{"compound": "CaCl2", "space_group": "Fm-3m", "method": "GW (G₀W₀@PBE)", "calculated bandgap energy [eV]": 7.5, "experiment": "CaCl2 (Pnnm): band gap = 10.5 eV (single crystal, XPS and quantum yield)"}
{"compound": "Sr2InTaO6", "space_group": "I4/m, tetragonal", "method": "HSE06@PBE", "calculated bandgap energy [eV]": 6.1, "experiment": "Sr2InTaO6 (P21/c): band gap = 3.84 eV (powder, diffuse reflectance)"}
{"compound": "GaBNP", "space_group": "P3m1, trigonal", "system": "+3.6% (0001) biaxial strain, out-of-plane dimension fixed", "method": "HSE06@PBE", "calculated bandgap energy [eV]": 1.1}
{"compound": "tetragonal PbTiO3", "system": "biaxial ε_∥ = -3%, (001) plane", "method": "GGA-PBE", "calculated bandgap energy [eV]": 2.0}
{"compound": "α-quartz SiO2", "system": "biaxial ε_∥ = +2%, (0001) plane", "method": "GGA-PBEsol", "calculated bandgap energy [eV]": 5.6, "experiment": "unstrained SiO2 (quartz, P3121): band gap = 9.0 eV (approximate)"}
{"compound": "SrGaSnH", "space_group": "P3m1, trigonal", "system": "fixed BaGaSnH cell", "method": "HSE06@PBE", "calculated bandgap energy [eV]": 0.8}
{"compound": "CaCdC2O6", "space_group": "R-3, rhombohedral", "method": "HSE06@PBE", "calculated bandgap energy [eV]": 5.5}
{"compound": "ordered Cd0.5Zn0.5Se", "space_group": "R3m, rhombohedral", "method": "r2SCAN meta-GGA", "calculated bandgap energy [eV]": 1.2, "experiment": "Cd0.5Zn0.5Se (alloy, F-43m): band gap = 2.1 eV (experimental value quoted from Adachi's 2009 compilation)"}
{"compound": "w-BN", "system": "biaxial ε_∥ = +2%, (10-10) plane", "method": "HSE06@PBE", "calculated bandgap energy [eV]": 6.5, "experiment": "unstrained BN (hexagonal, P63/mmc): band gap = 5.9 eV (direct)"}
{"compound": "zinc-blende ZnSe", "space_group": "F-43m, cubic", "system": "+2% (001) biaxial strain, out-of-plane dimension fixed", "method": "GW (G₀W₀@PBE)", "calculated bandgap energy [eV]": 2.1, "experiment": "unstrained ZnSe (F-43m): band gap = 2.58 eV (298 K)"}
{"compound": "A15 V3Sn", "method": "MS2", "calculated bandgap energy [eV]": 0.0, "experiment": "band gap = 0 eV (A15, a metal, no gap)"}
{"compound": "PtS", "space_group": "P42/mmc, tetragonal", "system": "at p = 7.5 GPa", "method": "GW (G₀W₀@PBE)", "calculated bandgap energy [eV]": 0.8, "experiment": "PtS (P42/mmc) at ambient pressure: optical gap = 0.8 eV (298 K)"}
{"compound": "LiI", "space_group": "P63mc", "system": "+4.5% shear strain between [11-20] and [0001]", "method": "GW (G₀W₀@PBE)", "remark": "doubtful: the cells may differ in a second way, such as a distortion that only some of them made, so their differences needn't come from the stated change", "calculated bandgap energy [eV]": 6.3, "experiment": "LiI (P63mc): optical gap = 6.12 eV (film, exciton spectrum)"}
{"compound": "InAl2N3", "space_group": "I-4m2, tetragonal", "system": "biaxial ε_∥ = -4.5%, (001) plane", "method": "GGA-PBEsol", "calculated bandgap energy [eV]": 1.7}
{"compound": "B3N2P", "space_group": "I-4m2", "system": "+2% biaxial strain in the (100) plane, other dimensions held", "method": "HSE06@PBE", "calculated bandgap energy [eV]": 2.0}
{"compound": "c-BP", "method": "TPSS", "calculated bandgap energy [eV]": 1.4, "experiment": "band gap = 2.1 eV"}
{"compound": "ScPbSe2", "space_group": "P4/mmm, tetragonal", "method": "GGA-PBE", "calculated bandgap energy [eV]": 0.0}
{"compound": "Ir3Sn2S2", "space_group": "R-3m", "method": "GGA-PBEsol", "calculated bandgap energy [eV]": 0.0}
{"compound": "zinc-blende CdTe", "space_group": "F-43m", "method": "GGA-PBEsol", "calculated bandgap energy [eV]": 0.6, "experiment": "band gap = 1.4 eV (zincblende)"}
{"compound": "AgSn3", "space_group": "P-3m1, trigonal", "method": "GGA-PBEsol", "calculated bandgap energy [eV]": 0.0}
{"compound": "NiB", "space_group": "Cmcm", "system": "-0.8% biaxial strain in the (100) plane", "method": "r2SCAN meta-GGA", "calculated bandgap energy [eV]": 0.0, "experiment": "unstrained NiB (Cmcm): band gap = 0 eV (metallic, no gap)"}
{"compound": "cubic antiperovskite K3AuO", "system": "at p = 3 GPa", "method": "GGA-PBE", "calculated bandgap energy [eV]": 0.4}
{"compound": "zinc-blende AlP", "space_group": "F-43m", "method": "optB86b-vdW", "calculated bandgap energy [eV]": 1.6, "experiment": "band gap = 2.43 eV (zincblende, 300 K, indirect)"}
{"compound": "Sc2InYN4", "space_group": "R-3m", "method": "GGA-PBE", "calculated bandgap energy [eV]": 0.7}